PdTe5 (P-3m1, No. 164); DFT (r2SCAN); atomic volume 28.7 Å^3/atom
SeS7 (C2/c, No. 15); r2SCAN+rVV10; atomic volume 25.8 Å^3/atom
ScRhGe (P-62m, No. 189); r2SCAN+rVV10; atomic volume 16.2 Å^3/atom
Cs2Ba(SeO3)2 (R-3m); DFT (r2SCAN); atomic volume 21.8 Å^3/atom
Mn5Ga3 (P4/mmm, No. 123); DFT (r2SCAN); atomic volume 14.1 Å^3/atom
Tm2IrGa3 (Cm, No. 8); DFT (r2SCAN); atomic volume 18.9 Å^3/atom
Li3ScCl6 (C2, No. 5); DFT (r2SCAN); atomic volume 20.8 Å^3/atom
magnesium nitride (P-3m1, No. 164); DFT (r2SCAN); atomic volume 11.4 Å^3/atom
Bi2Sn3Te6 (R-3m, No. 166); r2SCAN+rVV10; atomic volume 33.2 Å^3/atom
AlSiCN (P3m1); DFT (r2SCAN); atomic volume 10.4 Å^3/atom
Ca5Al9 (R-3m, No. 166); r2SCAN+rVV10; atomic volume 22.3 Å^3/atom
MgMnTe2 (P-4m2); r2SCAN+rVV10; atomic volume 32.1 Å^3/atom
CdIn2GeN4 (I-42m, No. 121); r2SCAN+rVV10; atomic volume 14.2 Å^3/atom
beta-lithium phosphate (Pmn21, No. 31); DFT (r2SCAN); atomic volume 9.6 Å^3/atom [expt.: volume = 9.72 Å³/atom (diffraction)]
Mn3Co2 (P4132); DFT (r2SCAN); atomic volume 12.9 Å^3/atom
Ba3P6O6N8 (P-3, No. 147); DFT (r2SCAN); atomic volume 13.1 Å^3/atom [expt.: volume = 13.03 Å³/atom (297 K, diffraction)]
Sr3As4 (Fdd2, No. 43); r2SCAN+rVV10; atomic volume 28.3 Å^3/atom [expt.: volume = 28.30 Å³/atom (diffraction)]
ordered Mg0.8Zn0.2Se (R3m, No. 160); HSE06+D3; atomic volume 24.6 Å^3/atom
ZrW3N4 (Pm-3m, No. 221); DFT (r2SCAN); atomic volume 10.6 Å^3/atom
ScPdSn (P-62c, No. 190); DFT (r2SCAN); atomic volume 19.4 Å^3/atom
MoAlB MAB phase (Cmcm, No. 63); DFT (r2SCAN); atomic volume 11.6 Å^3/atom [expt.: volume = 11.61 Å³/atom (diffraction)]
CdGaSbS (Pmm2); DFT (r2SCAN); atomic volume 27.3 Å^3/atom
Pt5InSi (P4/mmm, No. 123); DFT (PBEsol); atomic volume 15.7 Å^3/atom
orthorhombic holmium orthoferrite; DFT (r2SCAN); atomic volume 11.1 Å^3/atom [expt.: volume = 11.22 Å³/atom (diffraction)]